Calculations on post-perovskite calcium iridate with DFT-r2SCAN yield an elastic constant C44 of 66.3 GPa and an elastic constant C66 of 79.9 GPa. With DFT-r2SCAN, we obtain for hcp thulium an elastic constant C44 of 33.0 GPa and an elastic constant C66 of 30.8 GPa. In the lab, Tm (P63/mmc) shows a C44 of 28.2 GPa (ultrasonic velocities at room temperature). Calculations on bixbyite indium sesquioxide [No. 206] with DFT-r2SCAN yield an elastic constant C44 of 65.1 GPa and an elastic constant C66 of 65.1 GPa. With DFT-r2SCAN, we obtain for magnesite (magnesium carbonate) [No. 167] an elastic constant C44 of 60.5 GPa and an elastic constant C66 of 98.9 GPa. In the lab, it shows a C44 of 54.8 GPa (magnesite) and a C66 of 93 GPa (Brillouin scattering). Calculations on alpha-aluminum with HSEsol yield an elastic constant C44 of 34.8 GPa and an elastic constant C66 of 34.8 GPa. When it is measured, the C44 is 28 GPa (single crystal, 300 K).